Calculations on Pb₃Si₃N₈ [Pm] with PBEsol yield an atomic volume of 14 Å³ per atom.
With PBE, we obtain for MoO2Se [P4/mmm] (at 5 GPa) an atomic volume of 18 Å³ per atom.
Calculations on ordered Hg₀.₅Cd₀.₅S₀.₅Te₀.₅ [R3m] (at 2 GPa) with CHGNet 0.3.0 (machine-learned potential) yield an atomic volume of 30 Å³ per atom.
Calculations on tetragonal lead titanate with PBEsol yield an atomic volume of 13 Å³ per atom. As measured, it has a volume of 12.67 Å³/atom (158 K, diffraction).
Calculations on strontium titanate [Amm2] (-1% biaxial strain in the (010) plane) with MACE-MPA-0 (machine-learned potential) yield an atomic volume of 12 Å³ per atom. In experiments on unstrained SrTiO3 (Pm-3m), the volume is 11.91 Å³/atom (diffraction).
Calculations on W3MoSe4Te4 [Pmm2] with PBE+D3(BJ) yield an atomic volume of 22 Å³ per atom.
With PBEsol, we obtain for Na2LiS3 [Amm2] (-2% biaxial strain in the (001) plane) an atomic volume of 20 Å³ per atom.
Calculations on La₂Lu₂Si₃ [P6̄m2] (at 1.5 GPa) with PBE yield an atomic volume of 30 Å³ per atom.
With PBEsol, we obtain for cubic double perovskite Sr₂AlSbO₆ an atomic volume of 12 Å³ per atom.
Calculations on BaPbTi₂O₆ [P4/mmm] (-0.75% biaxial strain in the (001) plane) with SevenNet-0 (machine-learned potential) yield an atomic volume of 13 Å³ per atom.
With PBE, we obtain for ErNiSi [Pnma] an atomic volume of 17 Å³ per atom.
With PBEsol, we obtain for HfVO₄ [I4̄m2] (spins ferromagnetic) an atomic volume of 12 Å³ per atom.